Computed values

formula & space group & case & theory & remark & result & experiment \\
\hline
GeMoSi & P4/mmm, tetragonal & - & SevenNet-l3i5 (machine-learned potential) & - & bulk elastic modulus 202 GPa & - \\
Ga7P3Sb4 & Imm2, orthorhombic & - & PBE & - & formation energy from the elements -0.20 eV per atom & - \\
ordered Mo0.5W0.5S2 & P-6m2, hexagonal & (0001)-plane biaxial strain: -1% & HSE06 & - & computed VBM–CBM gap 1.37 eV & unstrained Mo0.5W0.5S2 (alloy, P63/mmc): band gap = 1.4 eV (photoluminescence at ambient conditions) \\
beta-tin Si & I41/amd & +3% uniaxial strain along [110] & PBE & - & density of states N(E) averaged over approximately E_F ± 0.2 eV 0.356 states/eV per atom; average v_F 12.80 10⁵ m/s; applied uniaxial stress (σ > 0 for tension) 5.135 GPa & - \\
Al2InO6Sc & P-3m1, trigonal & [11-20] axis strained uniaxially by +2% & PBEsol & - & computed VBM–CBM gap 2.82 eV & - \\
Mo3NbSe8 & Pmm2, orthorhombic & [001] axis strained uniaxially by +3% & PW91 & - & computed VBM–CBM gap 0.00 eV & - \\
CuPt-ordered In0.5Ga0.5Sb & - & - & MACE-MPA-0 (machine-learned potential) & - & cell volume per atom 33.0 Å³ per atom & - \\
LaYAl2O6 & R32 & - & HSE06@PBE & - & computed VBM–CBM gap 6.68 eV & - \\
AgBa2Co3O6 & Fmmm, orthorhombic & - & PBE+U & - & cell volume per atom 15.1 Å³ per atom & - \\
alpha-LiGaO2 & R-3m & - & rev-vdW-DF2 & - & computed E_g^dir 3.840 eV & LiGaO2 (orthorhombic, Pna21): band gap = 5.6 eV \\
Zn2PBr & R3m & +1% biaxial strain in the (0001) plane & PBE+D3(BJ) & - & out-of-plane strain ε_⊥ for the (0001) orientation -0.530 % & - \\
Ge5Sn & R32, rhombohedral & - & PBEsol & - & cell volume per atom 19.7 Å³ per atom & - \\
HfS3SeSn & - & 2D form, -1% uniaxial strain along the shortest lattice vector & PBE & - & work function 6.34 eV & - \\
GeHf5N8 & Pm, monoclinic & - & PBE & doubtful & orientationally averaged effective hole mass (harmonic average) 1.677 m0 & - \\
LaMnSi2 & Cmcm, orthorhombic & (010)-plane biaxial strain: +2% & PBEsol & - & density of states N(E) averaged over approximately E_F ± 0.2 eV 0.526 states/eV per atom; spin polarization near E_F -27.84 %; maximum spin magnetic moment on a single atom 1.724 Bohr magnetons; energy difference ΔE with respect to the unstrained lattice 10.04 meV/atom; mean biaxial stress (tension positive) 4.239 GPa & unstrained LaMnSi2 (Cmcm): ordered moment = 2.07 μB (for Mn, 2 K, neutron powder diffraction) \\
HfS2Se2W & P3m1, trigonal & - & SCAN & - & density of states N(E) averaged over approximately E_F ± 0.2 eV 0.112 states/eV per atom & - \\
Ba3P2SZn & P4/mmm, tetragonal & at 1.5 gigapascals & PBE+D3(BJ) & without LO-TO splitting & highest Γ-point phonon frequency 419 1/cm & - \\
CuPt-ordered InGaP2 & R3m & at 1.5 GPa & GW (G0W0@PBE) & - & computed VBM–CBM gap 1.58 eV & InGaP2 (R3m) at ambient pressure: band gap = 1.8 eV (spontaneously ordered sample, approximate value) \\
CdH2O4Sn & Pm, monoclinic & - & LDA & - & computed VBM–CBM gap 1.11 eV & - \\
ordered ZrSe1.5S0.5 & - & 2D form & PBEsol & - & valence band maximum below the vacuum level 5.67 eV & - \\
Li2S & Fm-3m & on the lattice of Li2Se & r2SCAN+D3(BJ) & - & orientationally averaged effective hole mass (harmonic average) 0.801 m0; polycrystalline shear modulus in the Voigt-Reuss-Hill approximation 27.41 GPa; aggregate Young's modulus Y (VRH) 59.40 GPa; elastic constant C11 64.85 GPa; elastic constant C12 3.23 GPa & - \\
CoFe7 & Im-3m, cubic & (001)-plane biaxial strain: +2.4% & EAM (force field) & - & cell volume per atom 11.8 Å³ per atom & - \\
AgO3TeTl & Iba2, orthorhombic & +2.25% [100]/[010] shear strain & r2SCAN & - & orientationally averaged effective hole mass (harmonic average) 4.189 m0 & - \\
antifluorite magnesium germanide & - & - & HSE06@PBE & - & computed E_g^dir 1.671 eV & smallest direct gap = 1.64 eV (antifluorite, E0 transition at k = 0, tentative assignment, electroreflectance) \\
Au8O3S & P-42m & - & MACE-MPA-0 (machine-learned potential) & - & polycrystalline shear modulus in the Voigt-Reuss-Hill approximation 5.24 GPa; aggregate Young's modulus Y (VRH) 15.37 GPa; elastic constant C11 83.28 GPa; elastic constant C12 73.35 GPa; elastic constant C13 71.53 GPa; elastic constant C33 80.51 GPa & - \\
ordered Na0.25Li1.75O & Cm, monoclinic & (010)-plane biaxial strain: +1% & WC & - & computed E_g^dir 4.159 eV & - \\
Al3IrRh2 & C2/m, monoclinic & -3.6% equibiaxial strain in (001), other strain components zero & PBEsol & doubtful: the average over energy may be far from the value at the Fermi level itself, and can even change the other way & density of states N(E) averaged over approximately E_F ± 0.4 eV 0.253 states/eV per atom & - \\
Ca2CuFeO4 & P4/mmm, tetragonal & (001)-plane biaxial strain: +3.6% & PBEsol & - & unit-cell parameter a 3.958 angstrom; c 6.268 angstrom; theoretical density 4.457 g cm⁻³; mean nearest-neighbour (NN) spacing 2.105 angstrom; shortest Ca–neighbor distance in the first coordination shell 2.484 angstrom; maximum first-shell bond length around calcium 2.566 angstrom & - \\
ordered GaSe0.5S0.5 & P6_3mc, hexagonal & [1-100] axis strained uniaxially by +1% & mBJ & - & conduction-band effective mass 0.54 m0 & - \\
double perovskite Ba2CoMoO6 & - & at 4.5 gigapascals & PBEsol & - & density of states N(E) averaged over approximately E_F ± 0.2 eV 0.440 states/eV per atom; spin polarization near E_F -99.82 %; maximum spin magnetic moment on a single atom 2.631 Bohr magnetons & Ba2CoMoO6 (Fm-3m) at ambient pressure: ordered moment = 2 μB (for Co, 4 K, neutron diffraction) \\
CoCu & Pmm2, orthorhombic & +1.5% equibiaxial strain in (001), other strain components zero & PBE & - & density of states N(E) averaged over approximately E_F ± 0.2 eV 1.092 states/eV per atom; spin polarization near E_F -69.16 %; maximum spin magnetic moment on a single atom 1.618 Bohr magnetons & - \\
MnNaSb4 & Pnma, orthorhombic & - & PBE & - & computed lowest unoccupied minus highest occupied band energy on the Brillouin-zone sampling grid (can exceed the band gap, 0 if smaller than 0.1 eV) 0.00 eV & - \\